Calculated properties

[DFT-PBEsol] AuSn2 in Pnnm, #58: cell volume per atom = 24.8 Å³ per atom [measured: AuSn2 (Pbca): volume = 23.72 Å³/atom (diffraction)]
[MACE-MPA-0 (machine-learned potential)] K6B2As3P in P1, #1: bulk modulus B = 19 GPa
[RPA@PBEsol] MoCo3 in I4/mmm, #139 (remark: doubtful: it includes the strain energy of another functional's geometry): heat of formation = 0.12 eV/atom [measured: MoCo3 (P63/mmc): formation enthalpy = -21.2 kJ/mol (298 K, solid-electrolyte emf data)]
[DFT-r2SCAN] AcKSe2 in R-3m, -2% biaxial strain in the (0001) plane: perpendicular strain ε_⊥ along the (0001) normal = 1.685 %
[WC] PdInSb in P3m1 (remark: doubtful: it includes the strain energy of another functional's geometry): heat of formation = -0.25 eV/atom
[DFT-PBEsol] Cu3CdZn2O6 in P3m1, #156: cell volume per atom = 12.0 Å³ per atom
[PBEsol on HSE06 bands + SOC] ordered ZnS0.5Se0.5 in P3m1, #156: hole mobility in the ab plane at 300 K = 91.77 cm2/V·s, hole drift mobility μ_p (∥ c, T = 300 K) = 25.44 cm2/V·s, hole mobility parallel to the applied stress at 300 K = 25.44 cm2/V·s, mean hole mobility transverse to the applied stress at 300 K = 91.77 cm2/V·s
[SevenNet-0 (machine-learned potential)] WTiV2C4 in Pmm2, #25: cell volume per atom = 9.8 Å³ per atom
[DFT-PBEsol] LiNbIrIn in F-43m, #216: heat of formation = -0.44 eV/atom
[DFT-r2SCAN] Au in R-3m: ρ_ph(300 K) in the ab plane = 3.486 μΩ cm, c-axis electron-phonon resistivity at 300 K = 3.748 μΩ cm, electron-phonon coupling constant λ = 0.259, electronic mean free path ℓ at 300 K = 24.75 nm [measured: Au (Fm-3m): resistivity = 2.2 μΩ cm (bulk value), electron–phonon coupling constant = 0.13 (femtosecond pump-probe reflectivity); Au (fcc, Fm-3m): resistivity = 2.2 μΩ cm (293 K)]
[DFT-PBEsol] PbZn4Te2Se3 in Cm, #8 (remark: without LO-TO splitting): highest optical phonon frequency at Γ = 221 cm⁻¹
[DFT-PBEsol] Ta2TiSi3C6 in P3m1, #156, [0001]–[11-20] shear strain: +3.6%: calculated energy band gap = 0.00 eV
[optB88-vdW] KScSe2 in P-3m1, #164: heat of formation = -1.71 eV/atom
[DFT-HSE06] MgHgZnSe3 in P3m1, #156, -2% biaxial strain parallel to (11-20) (remark: without LO-TO splitting): highest optical phonon frequency at Γ = 304 cm⁻¹
[DFT (LDA)] Sc5AlSb6 in R3, #146: average DOS within approximately ±0.4 eV of the Fermi level = 0.322 states/eV per atom
[PBEsol on HSE06 bands + SOC] gallium monophosphide (GaP) in P4_2/mnm, #136 (remark: doubtful): hole drift mobility μ_p (∥ c, T = 300 K) = 127.7 cm2/V·s [measured: GaP (F-43m): hole mobility = 150 cm²/(V s) (298 K)]